{"formula": "CuLu3Sb2Te2", "sg": "P-4m2", "xc": "r²SCAN", "volume [Å³ per atom]": 36}
{"formula": "CsRbAu2Cl2F4", "sg": "Cm", "xc": "PET-MAD-S 1.6 (machine-learned potential)", "transverse speed of sound in a polycrystal [km/s]": 1.075, "elastic Debye temperature [K]": 121.9}
{"formula": "SbSeBr", "sg": "P21/m", "xc": "rVV10", "remark": "without LO-TO splitting", "highest zone-center phonon [cm⁻¹]": 194}
{"formula": "Sc2ZrAg3", "sg": "P4/mmm", "xc": "r²SCAN+SOC", "formation energy [eV per atom]": -0.2}
{"formula": "B2NAs", "sg": "P-4m2", "case": "pressure: 5 GPa", "xc": "ωB97X", "computed band gap [eV]": 5.6}
{"formula": "Ti5WAu2", "sg": "P-4m2", "xc": "r²SCAN+D3(BJ)-ATM", "formation energy [eV per atom]": -0.3}
{"formula": "Mg3GaN3", "sg": "P4/mmm", "xc": "HSE06", "density of states within about 0.2 eV of the Fermi level [states/eV per atom]": 0.123, "shear modulus (Hill average) [GPa]": 36.60, "Young's modulus (Hill average) [GPa]": 98.51, "elastic constant C11 [GPa]": 238.0, "elastic constant C12 [GPa]": 18.61, "elastic constant C13 [GPa]": 42.80}
{"formula": "Cu", "sg": "R-3m", "xc": "PBEsol", "density of states within about 0.2 eV of the Fermi level [states/eV per atom]": 0.302, "mean Fermi velocity [10⁵ m/s]": 10.14, "Drude plasma energy (mean over directions) [eV]": 8.691, "Drude plasma energy (in the basal plane) [eV]": 8.653, "Drude plasma energy (along c) [eV]": 8.765, "resistivity times mean free path, ρλ (mean over directions) [10⁻¹⁶ Ω m²]": 6.807, "observed": "Cu (Fm-3m): plasma energy = 8.88 eV (Drude fit to measured dielectric function), plasma energy = 9.04 eV (unscreened Drude value); Cu (phase not stated): plasma energy = 8.8 eV (Drude, interband term separate)"}
{"formula": "monoclinic Cu2GeS3", "case": "ε_biax = +1% in the (010) plane", "xc": "PBEsol", "remark": "doubtful: the gap is so narrow that the bands may be crossed or inverted", "computed band gap [eV]": 0.1, "observed": "unstrained Cu2GeS3 (Cc): band gap = 1.59 eV (exciton photoluminescence)"}
{"formula": "ordered Ba0.75Ca0.25Te", "sg": "Cmmm", "xc": "PBEsol", "lowest optical phonon at the zone centre (negative if imaginary) [cm⁻¹]": 40.51, "mean lattice thermal conductivity at 300 K [W/(m K)]": 3.304, "mean lattice thermal conductivity at 300 K with a single isotope of each element [W/(m K)]": 3.336, "mean electronic relative permittivity": 6.472, "long-wavelength refractive index (mean over directions)": 2.544}
{"formula": "TiRu3C", "sg": "Pm-3m", "case": "at the lattice parameters of ZrRu3C", "xc": "r²SCAN", "phonon-limited resistivity at 300 K [μΩ cm]": 25}
{"formula": "WRh2Cu", "sg": "I4/mmm", "xc": "r²SCAN+SOC", "volume [Å³ per atom]": 14}
{"formula": "Ti2CB", "sg": "P-3m1", "xc": "r²SCAN", "density [g/cm³]": 4.546, "mean distance to the nearest neighbour [Å]": 2.186, "lattice constant a [Å]": 3.100, "lattice constant c [Å]": 15.61, "mean distance from the B site to its 6 nearest neighbours [Å]": 2.260}
{"formula": "L12 Ni3Si", "xc": "LDA", "density of states within about 0.2 eV of the Fermi level [states/eV per atom]": 0.529, "mean Fermi velocity [10⁵ m/s]": 1.549}
{"formula": "La3CoSn", "sg": "Pm-3m", "xc": "PBEsol+DMFT", "largest lasting moment of a d shell in the paramagnet [μB]": 0.035, "largest instantaneous moment of a d shell [μB]": 1.362, "mass enhancement of the quasiparticles": 1.037}
{"formula": "RbMg4P2As", "sg": "P4/mmm", "case": "under uniaxial strain of +3.6% in the [100] direction, other dimensions fixed", "xc": "PBEsol+D3(BJ)", "remark": "without LO-TO splitting", "highest zone-center phonon [cm⁻¹]": 366}
{"formula": "Rh4Sn3Pb5", "sg": "P-43m", "case": "+2.4% uniaxial strain along [110], other dimensions held", "xc": "HSEsol+SOC", "energy relative to the unstrained cell [meV/atom]": 6.154, "uniaxial stress, positive in tension [GPa]": 3.472}
{"formula": "CdB2SiO6", "sg": "R-3", "xc": "MACE-MPA-0 (machine-learned potential)", "volume [Å³ per atom]": 9}
{"formula": "ordered In0.6Al0.4As0.6Sb0.4", "sg": "R3m", "case": "ε_biax = -1.5% in the (10-10) plane", "xc": "PBEsol", "energy relative to the unstrained cell [meV/atom]": 3.740, "mean in-plane stress, positive in tension [GPa]": -1.490}
{"formula": "TeBr3", "sg": "Cm", "xc": "HISS+SOC", "computed band gap [eV]": 2.9}
{"formula": "ordered HfSi0.5Ge1.5N4", "sg": "C2/m", "xc": "TM", "remark": "doubtful: it includes the strain energy of another functional's geometry", "energy of mixing from Si3Ge3N8 and Hf3Ge3N8 in the R-3m structure [meV/atom]": 107.6}
{"formula": "AlB4N5", "sg": "R3m", "case": "ε_biax = -1% in the (0001) plane", "xc": "GFN1-xTB (tight binding)", "volume [Å³ per atom]": 7}
{"formula": "SrMg2Bi2", "sg": "I4/mmm", "case": "ε_biax = -1% in the (001) plane", "xc": "SevenNet-l3i5+D3(BJ) (machine-learned potential)", "lowest optical phonon at the zone centre (negative if imaginary) [cm⁻¹]": 34.77}
{"formula": "ordered Mg0.75Zn0.25S0.75Te0.25", "sg": "R3m", "xc": "PBEsol", "formation energy [eV per atom]": -1.1}
{"formula": "SrMgAg5", "sg": "I-4m2", "case": "+1.5% uniaxial strain parallel to [001]", "xc": "PET-OMAD-S (machine-learned potential)", "remark": "without LO-TO splitting", "highest zone-center phonon [cm⁻¹]": 261}
{"formula": "YMnFeAl2C", "sg": "Pmmm", "xc": "PET-OMat-S (machine-learned potential)", "remark": "doubtful: the cell and its end members may not have kept one structure", "energy of mixing from YMn2Al2C and YFe2Al2C in the P4/mmm structure [meV/atom]": 3.142}
{"formula": "Pb3CdS4", "sg": "R-3m", "xc": "PET-MAD-S 1.6 (machine-learned potential)", "elastic constant C44 [GPa]": 32.02, "Poisson's ratio (Hill average)": 0.333, "longitudinal speed of sound in a polycrystal [km/s]": 3.567, "transverse speed of sound in a polycrystal [km/s]": 1.784, "elastic Debye temperature [K]": 203.8}
{"formula": "Li2CuAsS4", "sg": "I-42m", "xc": "LDA", "volume [Å³ per atom]": 18}
{"formula": "zinc-blende SiGe", "sg": "F-43m", "case": "+2% biaxial strain in the (110) plane", "xc": "r²SCAN", "energy relative to the unstrained cell [meV/atom]": 10.02, "mean in-plane stress, positive in tension [GPa]": 3.756}
{"formula": "ordered SnPbS0.5Se1.5", "sg": "R3m", "xc": "revTPSS", "formation energy [eV per atom]": -0.5}
{"formula": "NbRh4Al5", "sg": "P4/mmm", "xc": "HSE06", "formation energy [eV per atom]": -1.2}
{"formula": "MoAu3", "sg": "R-3m", "xc": "HSE06", "formation energy [eV per atom]": 0.2}